We ran DFT (PBE) on Ta (Im-3m) and found that its c44 is 76.38 GPa. Measurements on Ta (Im-3m) find a C44 of 82.55 GPa (cubic, single crystal, 298 K).
When an ultrathin sheet of ordered AsSbSe0.5S1.5Te is calculated with hybrid DFT (HSE06) (remark: doubtful), the CBM depth below vacuum is 4.8 eV.
We ran PBE+D3(BJ) on Se2Si (Ibam) (ε = -3.6% along [001], all other strain components zero) and found that its mean nearest-neighbour (NN) spacing is 2.288 angstrom, its shortest Se–neighbor distance in the first coordination shell is 2.288 angstrom and its maximum distance from Se to its first-shell neighbors is 2.288 angstrom.
We ran DFT (PBE) on MgMn2Se3 (Cmcm) (biaxially strained by +1.5% in the (001) plane) and found that its magnetic moment is 0.0 μ_B/atom.
We ran DFT (LDA) on ordered Si0.5Sn0.5 (P3m1) and found that its cell volume per atom is 27 Å3/atom.
We ran DFT (PBE) on ordered Hf0.5Zr0.5O2 (Cmmm) and found that its theoretical band-gap energy is 3.6 eV.
When CuNi3 (Pm-3m) is calculated with EAM (force field), the arithmetic mean of the Voigt and Reuss shear moduli is 81.95 GPa, the polycrystalline Young's modulus (Hill) is 211.5 GPa, the c11 is 231.4 GPa, the c12 is 136.6 GPa, the c44 is 118.3 GPa and the Poisson's ratio (Hill) is 0.290.
When Hf2N4Si (I-42d) is calculated with PET-OMAD-S+D3(BJ) (machine-learned potential) (remark: without LO-TO splitting), the highest Γ-point phonon frequency is 857 cm⁻¹.
When NaO3P (R-3c) (biaxially strained by +3% in the (0001) plane) is calculated with SevenNet-0 (machine-learned potential), the cell volume per atom is 15 Å3/atom. Measurements on unstrained NaO3P (P21/c) find a volume of 13.00 Å³/atom (diffraction).
When cubic perovskite KO3Ta is calculated with DFT (r2SCAN) (remark: doubtful), the hole eff. mass (directional harmonic avg.) is 1.472 m₀.
When BiInSb2Te6 (R3m) (under 2 GPa) is calculated with PBE+D3(BJ), the volume strain ε_V is -4.356 %.
When HfSSe (R3m) is calculated with DFT (LDA) (remark: doubtful: the gap is so narrow that the bands may be inverted), the CBM effective mass is 0.23 m₀.